1. Sc5N4 in R-3m: r2SCAN lattice constant a 3.203 Å, lattice constant c 39.29 Å
2. NaTlS3 in Cm, As dopant on a S site (As_S) (next to 2 S), 1 in 18: LDA (remark: doubtful: it includes the strain energy of another functional's geometry) substitution energy 0.56 eV
3. Ag5PS4Cl2 in Cm: r2SCAN lattice constant a 6.205 Å, lattice constant b 11.21 Å, lattice constant c 7.408 Å
4. LuF3 in Pm-3m, neutral F self-interstitial (F_i), 32-atom cell: DD-r²SCANH computed gap between filled and empty levels 8.512 eV, net spin moment of the cell 1 μB, largest spin moment on one atom 0.500 μB
5. RhCuAl2 in Fm-3m, neutral Al vacancy, 32-atom cell: r2SCAN mean outward shift of the defect site's first shell of neighbours -0.038 Å, largest shift of a host atom 0.067 Å
6. Ba2Ag2Al2Ga3Sn in C2: SevenNet-l3i5 (machine-learned potential) shear modulus (Hill average) 14.13 GPa, Young's modulus (Hill average) 38.65 GPa, highest zone-centre vibration of the computed cell 215.9 cm⁻¹, energy of mixing from BaAgAlGa2 and BaAgAlSn2 in the Imm2 structure -14.97 meV/atom, Poisson's ratio (Hill average) 0.368, longitudinal speed of sound in a polycrystal 3.393 km/s
7. Y2Ge5 in Pmmn, (100)-oriented surface, 7.8 Å film: r²SCAN+rVV10 (remark: doubtful) density of states within about 0.2 eV of the Fermi level 0.292 states/eV per atom
8. Mg2VRh5B2 in P4/mbm, neutral antisite Rh on the vanadium sublattice (Rh_V), 40-atom cell: r2SCAN mean outward shift of the defect site's first shell of neighbours 0.028 Å, largest shift of a host atom 0.050 Å
9. Zr2Si in I4/mmm: PET-MAD-S 1.6 (machine-learned potential) volume 19.8 Å³/atom; vs measured: Zr2Si (I4/mcm): volume 19.39 Å³/atom (diffraction)
10. Ta3PbS6 in P63/mcm: r2SCAN lattice constant a 5.806 Å, lattice constant c 14.95 Å; vs measured: c = 14.84 Å (single crystal, single-crystal XRD of)
11. CuSbSe in Pmn21, (100) surface, 9.6 Å film: v2-sregTM density of states within about 0.2 eV of the Fermi level 0.371 states/eV per atom
12. La3Pt2AuIn3 in P-62m: r2SCAN density of states within about 0.4 eV of the Fermi level 0.579 states/eV per atom